Compound  Space group  System  Functional  Remark  Result  experimental value
(110) tetragonal ordered Zr0.5Ti0.5N surface  #123  6.7 Å thick film  PBE  -  surface energy 1.21 J/m2  -
KO3Cl phase II  R3m  -  PBEsol  -  volume 16.5 Å³/atom  KO3Cl (P21/m): volume 17.05 Å³/atom (diffraction)
orthorhombic ordered Sn0.5Ge0.25Si0.25O2  #47  neutral V_O (next to 1 Si), periodic cell with 24 atoms  HSE06@PBE  -  calculated widest gap near the Fermi level 2.496 eV; calculated gap between filled and empty levels 2.496 eV  -
titanium niobium oxide TiNbO4  -  (100) film, approximately 13 Å in thickness, {110}-oriented in the parent tetragonal frame, sulfur in place of the outermost oxygen  r²SCAN  -  net magnetic moment 0.09 μB/atom  -
cubic copper silver bromide CuAg3Br4  #215  -  PBE  -  formation energy -0.40 eV/atom  -
hexagonal niobium molybdenum selenide NbMoSe4  #187  Ta_Mo, substituted fraction x = 1/4  GFN1-xTB (tight binding)  -  density of states within about 0.4 eV of the Fermi level 0.694 states/eV per atom  -
monoclinic iron aluminum boride FeAl2B6  #12  neutral V_B (site 1 of 3), periodic cell with 27 atoms  PBEsol  -  density of states within about 0.4 eV of the Fermi level 0.306 states/eV per atom; spin polarisation near the Fermi level -11.28 %; net spin moment of the cell 5.295 μB; largest spin moment on one atom 1.803 μB  -
orthorhombic Fe3CoNi2 intermetallic  #47  -  MEAM (force field)  doubtful: it relaxed to a cell whose proportions differ from the given one's by over 8%  volume 11.5 Å³/atom  -
monoclinic ordered GaSb0.7P0.1As0.2  #6  -  PET-MAD-S 1.6 (machine-learned potential)  -  bulk modulus 54 GPa  -
monoclinic tantalum tin selenide TaSn3Se8  #10  sheet, 1-layer-thick film  PBEsol  -  density of states within about 0.2 eV of the Fermi level 0.155 states/eV per atom  -
(001) scheelite ThGeO4 surface  -  11.5 Å thick film  r²SCAN  -  ionization energy 7.03 eV  -
rhombohedral NaLiMgC2O6  #146  -  SevenNet-0 (machine-learned potential)  -  elastic Debye temperature 487.8 K  -
In  -  (001) film, slab thickness of about 13 Å  r²SCAN  doubtful  density of states within about 0.2 eV of the Fermi level 0.609 states/eV per atom  -
(010) monoclinic magnesium cadmium zinc oxide MgCdZnO3 surface  #8  6.6 Å thick film  HSE06@PBE  -  electron affinity 4.06 eV  -
cubic perovskite LiBaF3  -  neutral V_Ba, 40-atom supercell, elemental reference states  r²SCAN  -  formation energy 14.25 eV  -
indium gallium sulfide InGa5S6  -  sheet  PBEsol  doubtful  mean distance to the nearest neighbour 2.342 Å  -
(001) fcc Al surface  -  6.0 Å thick film  SevenNet-l3i5 (machine-learned potential)  -  surface energy 0.88 J/m2  Al (Fm-3m): mean surface energy 0.98 J/m² (crystal-vapor)
trigonal Pd3P2S8  #164  sheet, number of layers: 3  vdW-DF  -  ionization energy 6.13 eV  -
(001) rock-salt InN surface  #225  9.3 Å thick film  PBEsol  -  surface energy 0.93 J/m2  -
cubic CaAu2Cd intermetallic  #225  (110) surface plane, 4.9 Å thick film  r²SCAN  -  mean distance to the nearest neighbour 2.909 Å; distance between the film's outermost nuclei 2.740 Å; shortest distance between two atoms 2.887 Å  -
trigonal Ga4Al2N5P  #156  neutral V_Ga (site 3 of 4), periodic cell with 36 atoms  r²SCAN  -  density of states within about 0.4 eV of the Fermi level 0.062 states/eV per atom  -
trigonal lanthanum yttrium oxide La3YO6  #156  neutral V_O (site 6 of 6), 30-atom supercell, elemental reference states  MACE-MPA-0 (machine-learned potential)  -  formation energy 5.74 eV  -
trigonal tungsten titanium nitride WTi7N8  #164  neutral O_i, 32-atom supercell, elemental reference states  SCAN  doubtful: it includes the strain energy of another functional's geometry  formation energy 0.94 eV  -
trigonal ordered Hg0.5Zn0.5S0.75Se0.25  #156  neutral V_S (next to 1 Hg and 3 Zn), 32-atom supercell, elemental reference states  r²SCAN  -  formation energy 2.10 eV  -